rhombohedral Sc4AgZn3(12-38) slab in R-3m, rhombohedral by r²SCAN => work function 3.52 eV
ZrPtGa in Pnma by r²SCAN => net moment 0.00 μB per atom
thortveitite-type Zn2V2O7 by PBEsol => net moment 0.00 μB per atom
tetragonal Co2ZnSi(102) slab in P4/mmm, tetragonal by RPBE => adsorption energy of whole H2O in RPBE -0.07 eV
orthorhombic MgMn2O(PO4)2 in Pnma, orthorhombic by r2SCAN+U => energy of formation -2.44 eV per atom
orthorhombic Zr3Cu4Ge4 in Immm, orthorhombic by r²SCAN => shear modulus 74 GPa, Young's modulus 190 GPa
Ca2SnO4 in Fd-3m by HSE06 => least vertical distance from the electrons' band to the next, near its edge, in HSE06, up to 5 eV 2.52 eV
monoclinic As2Se3 in C2/m, monoclinic by r2SCAN+rVV10 => net moment 0.00 μB per atom
tetragonal Ba3Al2O6 in I4/mmm, tetragonal by r2SCAN+rVV10 => energy of formation -3.08 eV per atom [experimental value: Ba3Al2O6 (Pa-3): formation enthalpy = -845.58 kcal/mol (298 K)]
Au7PS6 in P213 by r²SCAN => volume 24.1 Å³ per atom
Sc5Hf5Ge6 in Amm2 by r²SCAN => shear modulus 74 GPa, Young's modulus 184 GPa
trigonal SrGaSiH(0001) slab in P3m1, trigonal by r2SCAN+rVV10 (remark: may be polar) => surface energy 0.83 J/m²
hexagonal LiBeSb by HSE06+D3 => volume 15.6 Å³ per atom [experimental value: volume = 16.78 Å³/atom (diffraction)]
cubic Ta3Al in Pm-3n, cubic, elements: metals by r²SCAN => energy of the cheapest swap of two unlike atoms -0.27 eV
monoclinic YSc5N6 in C2/m, monoclinic, hafnium incorporated on the yttrium sublattice (Hf_Y) by the study of a defect (r2SCAN, against HSE06's band edges) => defect's formation energy in mid-gap, under the growth that favours it -1.33 eV
orthorhombic TiMnGe2 in Pbam, orthorhombic by r²SCAN => shear modulus 80 GPa, Young's modulus 194 GPa
gratonite (Pb9As4S15) by HSE06 => calculated band gap 2.21 eV [experimental value: band gap = 1.59 eV (gratonite, powder, diffuse reflectance spectroscopy)]
monoclinic AgCdAlTe3(010) slab in Cm, monoclinic by HSE06, as a correction to r2SCAN+rVV10 => ionisation energy by HSE06 5.23 eV, electron affinity by HSE06 3.78 eV
SrRu2Sb2 in I4/mmm by r2SCAN+rVV10 => density 7.92 g/cm³, energy above competing phases 60 meV/atom, cohesive energy 4.68 eV/atom, states at Fermi level 0.31 per eV per atom
Gd3N2Se in P-3m1 by r2SCAN (on a learned potential's structures, which DFT didn't relax again where its forces were small, with any size correction from that potential's own relaxations) => migration barrier for interstitial Cu along the easiest path 1.013 eV
cubic Ti8C7 in Fm-3m, cubic by r²SCAN => energy of formation -0.95 eV per atom
orthorhombic K2GeAs2 in Ibam, orthorhombic by r²SCAN => energy of the cheapest swap of two unlike atoms 1.68 eV
monoclinic Hf2Bi in C2/m, monoclinic by r²SCAN => density 13.34 g/cm³, energy above competing phases -27 meV/atom, cohesive energy 5.21 eV/atom, states at Fermi level 0.39 per eV per atom
tetragonal AgMg2GaS4 in I-42m, tetragonal by r²SCAN => volume 22.1 Å³ per atom
PtO in P42/mmc, interstitial C by r²SCAN => binding energy of one added C atom -2.26 eV, volume that one added C atom takes up 14.1 Å³, change of the cell's net moment with one C atom added 0.00 μB
Sc4GeTe3 in Cmmm by r2SCAN+rVV10 => surface energy of the lowest termination of the easiest face 0.65 J/m², work function of the lowest termination of the easiest face 3.56 eV
orthorhombic WMoB(101) slab in Fmmm, orthorhombic by r²SCAN => work function 4.04 eV
cubic Ag3Sn3Ge2P6 in I-43m, cubic by HSE06 => calculated least direct gap 1.41 eV
rhombohedral Sb2Se2S in R-3m, rhombohedral by r2SCAN+D4 => bulk modulus 33 GPa
cubic NpGe3 in Pm-3m, cubic by r²SCAN => density 9.82 g/cm³, energy above competing phases 43 meV/atom, cohesive energy 4.34 eV/atom, states at Fermi level 0.63 per eV per atom
orthorhombic PtGeS in Pca2_1, orthorhombic by HSE06 => calculated band gap 1.38 eV
rhombohedral Li3Al2(01-15) slab in R-3m, rhombohedral by r²SCAN => work function 3.84 eV